Simulation summary

NbS (space group P-6m2, #187) was studied in BEEF-vdW, where its volume equals 15.7 Å³ per atom. Experimentally, it has a volume of 15.55 Å³/atom (diffraction).